DFT results

At the r²SCAN level, ruthenium(VI) oxide (space group R-3c) shows a cell volume per atom of 10.9 Å^3/atom.

At the GGA-PBEsol level, Hf2Ti2NbN5 (space group R-3m) (+2.4% biaxial strain in the (0001) plane) shows a cell volume per atom of 10.7 Å^3/atom.

According to optPBE-vdW, NbReSTe3 (space group P3m1) has a cell volume per atom of 25.1 Å^3/atom.

According to SCAN+rVV10, TaMo2Si3C6 (space group P3m1) has a cell volume per atom of 11.7 Å^3/atom.

According to HSE, chalcopyrite magnesium germanium diarsenide (+1.2% biaxial strain in the (100) plane) has a cell volume per atom of 24.9 Å^3/atom.

At the HSE level, SrMg2Hg6 (space group Immm) (+1.2% biaxial strain in the (001) plane) shows a cell volume per atom of 25.7 Å^3/atom.

According to r²SCAN, VCo2Si (space group Fm-3m) has a cell volume per atom of 11.2 Å^3/atom.

According to optB86b-vdW, TiZnPb2 (space group P4/mmm) has a cell volume per atom of 22.0 Å^3/atom.

According to rVV10, HfSnSe4 (space group P-1) (P-1 order with 50% unlike pairs) has a cell volume per atom of 27.1 Å^3/atom.

At the EAM (force field) level, FeCo4Cu3 (space group Pmmm) (+3% biaxial strain in the (100) plane) shows a cell volume per atom of 11.6 Å^3/atom.

According to MACE-MPA-0 (machine-learned potential), BaCu2GeS4 (space group I-42m) has a cell volume per atom of 22.1 Å^3/atom. Experimentally, BaCu2GeS4 (P31) has a volume of 21.65 Å³/atom (diffraction).

According to MACE-MPA-0 (machine-learned potential), SrFe2O6 (space group P63/mcm) (remark: not the ground state) has a cell volume per atom of 13.7 Å^3/atom.

At the vdW-DF-cx level, YScTl2Se4 (space group P2/m) shows a cell volume per atom of 27.2 Å^3/atom.

At the SevenNet-0 (machine-learned potential) level, Pt9LiAg2 (space group P-3m1) shows a cell volume per atom of 15.7 Å^3/atom.

According to SevenNet-0 (machine-learned potential), ZrTaCoNi3 (space group Cm) (Cm order with 33% unlike pairs) has a cell volume per atom of 13.4 Å^3/atom.

According to SevenNet-l3i5 (machine-learned potential), Sc2S3 (space group Fddd) (+1.2% biaxial strain in the (001) plane) has a cell volume per atom of 21.9 Å^3/atom.

At the PET-OMat-S (machine-learned potential) level, Y3Ir2AgIn3 (space group P-62m) shows a cell volume per atom of 22.1 Å^3/atom.

According to rev-vdW-DF2, Hf2TiS4Se2 (space group P-3m1) has a cell volume per atom of 21.9 Å^3/atom.

According to PET-OMAD-S (machine-learned potential), sodium metaniobate (space group P4mm) has a cell volume per atom of 12.4 Å^3/atom. Experimentally, NaNbO3 (Pbcm) has a volume of 11.89 Å³/atom (diffraction).

At the CHGNet 0.3.0 (machine-learned potential) level, PbMoF6 (space group P312) (+1.5% uniaxial strain along [0001]) shows a cell volume per atom of 17.8 Å^3/atom.

At the PET-OMat-S (machine-learned potential) level, niobium(II) sulfide (space group P-6m2) (+2.25% biaxial strain in the (0001) plane) shows a cell volume per atom of 16.3 Å^3/atom. Measurements on unstrained NbS (P-6m2) find a volume of 15.55 Å³/atom (diffraction).

At the GGA-PBEsol level, Ti3C2 (space group R-3m) (at 5 GPa) shows a cell volume per atom of 11.4 Å^3/atom.

According to optB88-vdW, VB4 (space group Immm) has a cell volume per atom of 7.9 Å^3/atom.

According to GGA-PBEsol, ZrNb4 (space group C2/m) has a cell volume per atom of 18.3 Å^3/atom.

According to PET-MAD-S 1.6 (machine-learned potential), Mg2ZnHgTe4 (space group Amm2) has a cell volume per atom of 32.8 Å^3/atom.

At the vdW-DF-cx level, Sn4SSeTe2 (space group Cmmm) shows a cell volume per atom of 29.4 Å^3/atom.

At the PET-OMat-S (machine-learned potential) level, V3Ta5 (space group P4/mmm) shows a cell volume per atom of 16.5 Å^3/atom.

According to SevenNet-l3i5 (machine-learned potential), CaO4 (space group C2/c) (remark: doubtful: it relaxed to a cell whose proportions differ from the given one's by over 8%) has a cell volume per atom of 11.4 Å^3/atom.

According to HISS, Ta2TiGe3C6 (space group P3m1) has a cell volume per atom of 12.7 Å^3/atom.

At the HSE level, Ta2Co2AlAs (space group Ama2) shows a cell volume per atom of 15.0 Å^3/atom.

At the r²SCAN level, Fe5Sn7 (space group I4mm) shows a cell volume per atom of 19.7 Å^3/atom.

According to r²SCAN, Cd5S4Se (space group I4/m) (+1% uniaxial strain along [001]) has a cell volume per atom of 21.0 Å^3/atom.